Calculated properties

| formula | symmetry | case | method | remark | result | observed |
|---|---|---|---|---|---|---|
| NaCl-type lithium iodide | - | - | r²SCAN+rVV10 | - | m_e* 0.57 m_0 | - |
| rhombohedral In26CuAs26I | R3m, #160 | - | HSEsol | - | net magnetization 0.00 μB/atom | - |
| cubic barium calcium nitride (BaCaN) | F-43m, #216 | - | r²SCAN+rVV10 | - | highest magnetic moment on any atom 0.07 μB; magnetic polarization J 0.00 T; unsigned degree of spin polarisation at E_F 0.00 % | - |
| monoclinic Al2H6B3C3P5O20 | P21, #4 | - | hybrid DFT (HSE06) | - | net magnetization 0.00 μB/atom | - |
| BePo | P63mc | (10-10) surface | band alignment in G0W0 (on r²SCAN's bands) | - | ionization energy (G0W0) 5.60 eV; G0W0 electron affinity 2.82 eV | - |
| YHf2ZrN4 | P63/mmc | - | DFT (r2SCAN) | - | net magnetization 0.00 μB/atom | - |
| rhombohedral intermetallic La4Ni13 | R-3m, #166 | - | DFT (r2SCAN) | - | shear modulus of elasticity 32 GPa; tensile modulus 87 GPa | - |
| tetragonal intermetallic SrHg4In2 | I4/mmm, #139 | - | DFT (r2SCAN) | - | cell volume per atom 26.4 Å³ per atom | - |
| rhombohedral tin sesquisulfide | R-3m, #166 | - | r²SCAN+rVV10 | - | E_form -0.45 eV atom⁻¹ | Sn2S3 (Pnma): formation enthalpy -263.59 kJ/mol (298 K) |
| alpha-V3S | - | (1 1 0) surface plane | DFT (r2SCAN) | - | surface energy per unit area 1.75 J/m2 | - |
| cubic intermetallic PaCo2Al | Fm-3m, #225 | - | DFT (r2SCAN) | - | mass per unit volume 9.77 g/cm3; formation energy with respect to competing phases 112 meV/atom; cohesive energy per atom 5.14 eV atom⁻¹; DOS at E_F 0.38 per eV per atom | - |
| monazite neodymium vanadate | - | - | DFT (r2SCAN) | - | cell volume per atom 13.4 Å³ per atom | NdVO4 (I41/amd): volume 14.39 Å³/atom (diffraction) |
| tetragonal YBa2O3F | P4/nmm, #129 | - | DFT (r2SCAN) | - | B_0 83 GPa | - |
| rhombohedral neodymium nickel sulfide (Nd2Ni2S) | R-3m, #166 | (01-18) surface plane | DFT (r2SCAN) | - | E_vac − E_F 3.27 eV | - |
| tetragonal barium chromium oxide (Ba3CrO5) | P4/mmm, #123 | - | DFT-PBEsol | - | shear modulus of elasticity 48 GPa; tensile modulus 126 GPa | - |
| rhombohedral Al5GeP4 | R3m, #160 | (11-26) surface plane | DFT (r2SCAN) | - | surface energy per unit area 1.03 J/m2 | - |
| orthorhombic OsSiS | Pmn21, #31 | - | r²SCAN+rVV10 | - | B_0 194 GPa | - |
| wurtzite indium nitride | - | - | DFT (r2SCAN) | - | cell volume per atom 15.6 Å³ per atom | volume 15.39 Å³/atom (diffraction) |
| Ba2HfTiO6 | Fm-3m | - | DFT (r2SCAN) | - | cell volume per atom 13.6 Å³ per atom | - |
| tetragonal Ga6ZnMg16PbAg8S32 | P-42m, #111 | (2 2 1) surface plane | DFT (r2SCAN) | may be polar | surface energy per unit area 0.72 J/m2 | - |
| tetragonal hafnium tin oxide (HfSn2O4) | P42/mbc, #135 | - | DFT (r2SCAN) | - | ionisation energy of a hydrogen-like donor 40.0 meV; effective Bohr radius of a hydrogenic donor 11.1 angstrom; effective static dielectric constant seen by a point charge 15.8 | - |
| orthorhombic titanium gallium nitride (Ti3GaN) | Cmcm, #63 | (0 1 0) surface plane | DFT (r2SCAN) | - | surface energy per unit area 2.42 J/m2 | - |
| orthorhombic ordered BeSe0.5S0.5 | Pmn21, #31 | - | HSE06 with spin-orbit coupling where it matters, averaged at 300 K, over all directions | - | direction-averaged hole mass from HSE06 0.51 m_0 | - |
| orthorhombic lithium mercury indium sulfide (LiHg2InS4) | Pmn21, #31 | - | r²SCAN+rVV10 | - | calculated band gap E_g 1.25 eV | - |
| cubic mercury beryllium telluride (HgBe3Te4) | P-43m, #215 | - | hybrid DFT (HSE06) | - | calculated direct gap E_g^dir 1.72 eV | - |
| tetragonal cesium magnesium telluride (Cs2MgTe2) | P42/mnm, #136 | - | r²SCAN+rVV10 | - | mass per unit volume 3.30 g/cm3; formation energy with respect to competing phases 260 meV/atom; cohesive energy per atom 2.71 eV atom⁻¹ | - |
| rhombohedral zirconium nitride (Zr4N5) | R-3m, #166 | - | DFT (r2SCAN) | - | mass per unit volume 6.51 g/cm3; formation energy with respect to competing phases 88 meV/atom; cohesive energy per atom 6.95 eV atom⁻¹; DOS at E_F 0.19 per eV per atom | - |
| Cu4Si4As4SeS3 | Pm | - | hybrid DFT (HSE06) | - | cell volume per atom 19.7 Å³ per atom | - |
| orthorhombic ScNaSiO4 | Pnma, #62 | - | DFT (r2SCAN) | - | net magnetization 0.00 μB/atom | - |
| orthorhombic intermetallic RhCdIn | Fddd, #70 | - | DFT (r2SCAN) | - | E_form -0.28 eV atom⁻¹ | - |
| AlVO4 | C2/m | - | r²SCAN+rVV10 | - | net magnetization 0.00 μB/atom | - |
| Sc2Ge2S5 | P-3m1 | - | r²SCAN+rVV10 | - | shear modulus of elasticity 26 GPa; tensile modulus 67 GPa | - |